First-principles data

According to PBE+U, Eu2Ag2Ge3 in No. 63 has a volume of 23.2 Å^3/atom. At the DFT-PBE level, rutile-type silicon(IV) oxide shows an energy relative to the P6222 phase of 183.5 meV/atom. According to r²SCAN+SOC, BeLa2Sb2Te in P-6m2 (at 3 GPa) has a volume of 36.2 Å^3/atom. At the HSE06@PBE level, MgCdHgTe3 in P3m1 shows a computed E_g of 1.09 eV. At the PW91 level, MoAl in No. 166 shows a volume of 15.7 Å^3/atom. At the PET-MAD-S 1.6 (machine-learned potential) level, PtNiGeSi in Pm (-2.4% biaxial strain in the (001) plane) shows a strain-induced change in total energy of 12.68 meV/atom and a mean biaxial stress (tension positive) of -6.038 GPa. At the DFT-PBEsol level, ScYAg6 in No. 166 shows a mean density of states in a window of roughly ±0.2 eV centred on E_F of 0.636 states/eV per atom. According to DFT (LDA), ScBN2 in P-6m2 has a volume of 10.4 Å^3/atom. As measured, InSb (F-43m) has a microindentation hardness of 225 kgf/mm², or 2.21 GPa, a longitudinal speed of sound of 3.59 km/s (293 K), a transverse speed of sound of 1.91 km/s (293 K) and a Debye temperature of 202 K. At the PW91 level, zincblende indium monoantimonide in No. 216 shows a Vickers hardness (empirical model) of 3.018 GPa, a longitudinal sound velocity v_l (polycrystalline) of 3.436 km/s, a polycrystalline shear wave velocity of 1.917 km/s and a θ_D^el of 192.2 K. At the DFT-PBE level, SnGe2Si7 in R3m (+0.75% biaxial strain in the (0001) plane) shows a strain-induced change in total energy of 1.312 meV/atom and a mean biaxial stress (tension positive) of 1.292 GPa. At the DFT-r2SCAN level, ZrTi2N3 in No. 164 (under an applied pressure of 7.5 GPa) shows a computed E_g of 0.00 eV. Measurements on EuPt4B (P6/mmm) find a volume of 16.94 Å³/atom (293 K, diffraction). At the PBE+U level, EuPt4B in No. 191 shows a volume of 16.9 Å^3/atom.